First-principles data

We ran DFT (r2SCAN) on Ta₄CN in C2/m and found that its V/N is 14 A^3/atom.
We ran r²SCAN+rVV10 on BaPb₂Bi₂ in R3̄m and found that its V/N is 38 A^3/atom.
We ran r²SCAN+rVV10 on MgAl₂GeN₄ in I4̄2m and found that its V/N is 11 A^3/atom.
We ran DFT (r2SCAN) on Mg₂RuSi₂ in Immm and found that its V/N is 16 A^3/atom.
We ran r²SCAN+rVV10 on FeCo₄Al in P3m1 and found that its V/N is 11 A^3/atom.
Measurements on Na5NbO5 (C2/c) find a volume of 13.87 Å³/atom (diffraction). When Na₅NbO₅ in C2/c is calculated with DFT (r2SCAN), the V/N is 14 A^3/atom.
We ran DFT (r2SCAN) on Nb₃Mo in Fm3̄m and found that its V/N is 17 A^3/atom.
We ran r²SCAN+U on RbYMnWO₆ in P2₁ and found that its V/N is 14 A^3/atom.
When K2HgSe2 in I4/mmm is calculated with hybrid DFT (HSE06), the V/N is 39 A^3/atom.
When LaTh3N4 in Cmmm is calculated with DFT (r2SCAN), the V/N is 18 A^3/atom.
In experiments on BiNbO4 (Pnna), the volume is 13.83 Å³/atom (diffraction). When α-BiNbO₄ is calculated with hybrid DFT (HSE06), the V/N is 14 A^3/atom.
When weberite-type Ba₂U₂O₇ is calculated with DFT (r2SCAN), the V/N is 17 A^3/atom.
When Rh₂SnAs in P2₁/c is calculated with DFT (r2SCAN), the V/N is 17 A^3/atom.
When Li₂Sn₂S₃ in P1̄ is calculated with r²SCAN+rVV10, the V/N is 24 A^3/atom.
We ran DFT-PBEsol on Ca₅CuPb₃ in P6₃/mcm and found that its V/N is 29 A^3/atom.
We ran DFT-PBEsol on Co₅Rh in Cm and found that its V/N is 11 A^3/atom.
When Mg₂CdSe₃ in Cmc2₁ is calculated with HSEsol, the V/N is 27 A^3/atom.
When SmAgAs₂ in Pnma is calculated with DFT (r2SCAN), the V/N is 21 A^3/atom.
Measurements on OsSe2 (Pa-3) find a volume of 17.52 Å³/atom (diffraction). When pyrite-type OsSe₂ is calculated with DFT (r2SCAN), the V/N is 18 A^3/atom.
We ran DFT (r2SCAN) on Li₂SrSiO₄ in P3₁21 and found that its V/N is 11 A^3/atom.
We ran DFT (r2SCAN) on GdThAs₂ in R3̄m and found that its V/N is 26 A^3/atom.
In the lab, CaCrSi4O10 (P4/ncc) shows a volume of 12.86 Å³/atom (diffraction). When gillespite-type CaCrSi₄O₁₀ is calculated with r²SCAN+U, the V/N is 13 A^3/atom.
When RaY₂O₂ in I4/mmm is calculated with r²SCAN+rVV10, the V/N is 29 A^3/atom.
As measured, TiTe2 (P-3m1) has a volume of 26.76 Å³/atom (diffraction). When 1T-TiTe2 in P-3m1 is calculated with vdW-DF3-opt2, the V/N is 26 A^3/atom.
When Pd₅Te in C2/m is calculated with r²SCAN+rVV10, the V/N is 16 A^3/atom.
We ran DFT (r2SCAN) on Ti₄SnO₁₀ in P1̄ and found that its V/N is 11 A^3/atom.
When TlGeF₃ in P1 is calculated with DFT (r2SCAN), the V/N is 21 A^3/atom.
When PbTiO3 (I4/m) is measured, the volume is 14.65 Å³/atom (293 K, diffraction). We ran hybrid DFT (HSE06) on PX-phase PbTiO₃ and found that its V/N is 15 A^3/atom.
When Na₂LiMn(CO₃)(PO₄) in P1 is calculated with r²SCAN+U, the V/N is 11 A^3/atom.
When YCoSi2 in Cmcm is calculated with DFT (r2SCAN), the V/N is 16 A^3/atom.
Experiment gives RbAg3Te2 (C2/m) a volume of 28.47 Å³/atom (diffraction). We ran r²SCAN+rVV10 on RbAg₃Te₂ in C2/m and found that its V/N is 28 A^3/atom.
When MgMn₅O₈ in I4̄m2 is calculated with r²SCAN+rVV10, the V/N is 11 A^3/atom.